Computed values

Compound, Symmetry, System, Method, Remark, Result, lab value
monoclinic ZrGa2ZnN4, Pc, -, r2SCAN, -, calculated direct gap Eg^dir 3.27 eV, -
Y2Mo2O7, I41/a, -, r²SCAN+U, -, crystallographic density Dx 5.86 g/cm3; decomposition energy (negative if stable) -24 meV/atom, -
tetragonal bismuth oxyselenide, I4/mmm, -, HSE06, -, total magnetic moment per atom 0.00 μB per atom, -
triclinic RbSbTeSe, P1, -, r²SCAN+rVV10, -, formation energy -0.70 eV/atom, -
monoclinic Ta2Cu4Ag2TeSe7, Pm, -, r²SCAN+rVV10, -, elastic shear modulus 19 GPa; elastic modulus 47 GPa, -
ThTe2O6, P21/c, temperature: 300, "Boltzmann equation in PET-MAD, on a structure that the potential relaxed and DFT didn't", -, "avg. phonon linewidth/frequency (300 K, BTE, ML potential) 21.30 %", -
trigonal Mg2Sb3B4F25, P3, -, r2SCAN, -, high-frequency dielectric constant ε∞ (r2SCAN) 2.22, -
colquiriite LiCAF, -, -, r2SCAN, -, atomic volume 11.6 Å3/atom, volume 11.63 Å³/atom (diffraction)
chalcopyrite BeGeP2, -, (213) facet, r2SCAN, may be polar, surface energy per unit area 1.29 J m-2, -
tetragonal ordered Mg0.2Zn0.8S, I-4m2, "temperature: 300, grain: 20", "Boltzmann equation in PET-MAD, on a structure that the potential relaxed and DFT didn't", -, "average lattice thermal conductivity at 300 K from the Boltzmann transport equation with a machine-learned potential 18.76 W m-1 K-1; phonon thermal conductivity in the direction of highest conductivity at 300 K from Boltzmann transport calculations with an ML potential 20.71 W m-1 K-1; lattice contribution to the thermal conductivity at 300 K, minimized over direction (Boltzmann equation, ML interatomic potential) 14.87 W m-1 K-1; anisotropy factor κ_lat(max)/κ_lat(min) at T = 300 K from the BTE with MLIP force constants 1.39; MLIP-BTE average κ_lat at 300 K with no isotope scattering 19.87 W m-1 K-1; avg. phonon linewidth/frequency (300 K, BTE, ML potential) 1.40 %", -
trigonal AlYTeO6, P-31c, -, r2SCAN, -, calculated band gap 4.48 eV, -
orthorhombic LaO3, Cmcm, -, r²SCAN+rVV10, without LO-TO splitting, highest-frequency Γ mode without LO–TO splitting 1228 cm-1, -
cubic OsZrTe, F-43m, -, r2SCAN, -, crystallographic density Dx 10.73 g/cm3; E_coh 5.91 eV/atom, -
Ga, Pnnm, (130) surface, r2SCAN, -, work function Φ 4.25 eV, "Ga (orthorhombic, Cmce): work function 4.2 eV"
tetragonal Mo2Nb, I4/mmm, -, PBEsol, -, intrinsic resistivity at 300 K 4.7 uOhm cm, -
orthorhombic bismuth oxide, Pbcn, -, HSE06, -, formation energy -1.10 eV/atom, Bi2O3 (P21/c): formation enthalpy -573.9 kJ/mol
cubic Sc3LiO3N, Pm-3m, "wavelength: 633, thickness: 10", PBEsol, -, smallest principal plasma frequency ħω_p 4.49 eV; ratio of the two largest principal plasma energies (smaller/larger) 1; transparency bandwidth above the lowest plasmon energy 1.48 eV; power reflection coefficient at 633 nm 37 %; localized surface plasmon resonance quality factor −ε1/ε2 at 633 nm 0.57; lightness L* 46, -
monoclinic bismuth niobate, C2/c, -, r²SCAN+rVV10, -, crystallographic density Dx 7.77 g/cm3; decomposition energy (negative if stable) 10 meV/atom; E_coh 5.80 eV/atom, BiNbO4 (phase not stated): density 7.297 g/cm³ (from XRD lattice parameters)
triclinic Ni15O16, P-1, -, r2SCAN, -, atomic volume 9.1 Å3/atom, -
monoclinic lutetium calcium oxyborate, Cm, -, "r²SCAN, quasi-harmonic to first order", -, mean linear thermal expansion coefficient at 300 K from r2SCAN 8.3 10⁻⁶/K; average linear thermal expansion coefficient from 300 to 1000 K calculated with r2SCAN 9.7 10⁻⁶/K; average Grüneisen parameter at 300 K (r2SCAN) 1.16; isochoric temperature derivative of pressure at 300 K from r2SCAN 2.70 MPa/K, -
rhombohedral InZn4PTe4, R3m, -, HSE06+D3, -, formation energy -0.47 eV/atom, -
hexagonal palladium silicide, -, "wavelength: 633, thickness: 10", "r²SCAN, for the best-conducting or the mean polarisation", above a zero of ε1 at 1.08 eV that is too damped to count, lowest plasmon energy (best-conducting or mean polarization) 16.36 eV, -
rhombohedral ordered GeSe0.2S0.8, R3m, -, r2SCAN, -, crystallographic density Dx 4.28 g/cm3; decomposition energy (negative if stable) 119 meV/atom; E_coh 3.54 eV/atom, -
orthorhombic Mg2CaSb2, Fdd2, (110) facet, r²SCAN+rVV10, -, surface energy per unit area 0.62 J m-2, -